DFT results

At the LDA level, Ta7Mo [Cmmm] shows an atomic volume of 17 Å^3/atom. At the PET-MAD-S 1.6 (machine-learned potential) level, cubic Na3Sb (ε_biax = +0.75% in the (001) plane) shows an atomic volume of 26 Å^3/atom. As measured, unstrained Na3Sb (P63/mmc) has a volume of 29.48 Å³/atom (diffraction).